[PBEsol+SOC] Rh2CuGe (Fm-3m): elastic constant C44 = 98.43 GPa, Poisson's ratio (Hill average) = 0.348, longitudinal speed of sound in a polycrystal = 5.529 km/s, transverse speed of sound in a polycrystal = 2.672 km/s, elastic Debye temperature = 381.2 K
[PET-OMat-S (machine-learned potential)] Ru3Al2Co7 (P3m1) (remark: without LO-TO splitting): highest zone-center phonon = 349 cm⁻¹
[r2SCAN-L] BaYAg₄ (F4̄3m): formation energy = -0.07 eV per atom
[r2SCAN] AgTeS₂ (Pmn2₁), 2 GPa: longest distance from Te to its first shell of neighbours = 2.375 Å, change in volume = -6.102 %
[r2SCAN+rVV10] 2H-NbS2 (P63/mmc): density of states within about 0.2 eV of the Fermi level = 0.884 states/eV per atom
[r2SCAN+rVV10+SOC] VSn₂S₆ (R3̄) (remark: doubtful: it includes the strain energy of another functional's geometry): formation energy = -0.67 eV per atom
[LDA] PdFeCo₆ (Cmmm): calculated band gap = 0.00 eV
[r2SCAN] CoPt₂Cu₂ (P3̄m1), +1.2% [0001] uniaxial strain: volume = 13.3 Å³ per atom
[HSE06] ZnSb2O6 (P-31m): calculated band gap = 3.25 eV; vs observed: ZnSb2O6 (P42/mnm): band gap = 3.35 eV (powder, UV-vis diffuse reflectance)
[r2SCAN] ordered TiNiSi₀.₅Ge₀.₅ (P2₁/m), 8 GPa: volume = 12.8 Å³ per atom
[r2SCAN] Cs₂I₃BrF₂ (I4mm): formation energy = -1.61 eV per atom
[PBEsol] NaCuS (P6₃/mmc): hole mass (harmonic mean over directions) = 0.174 m_e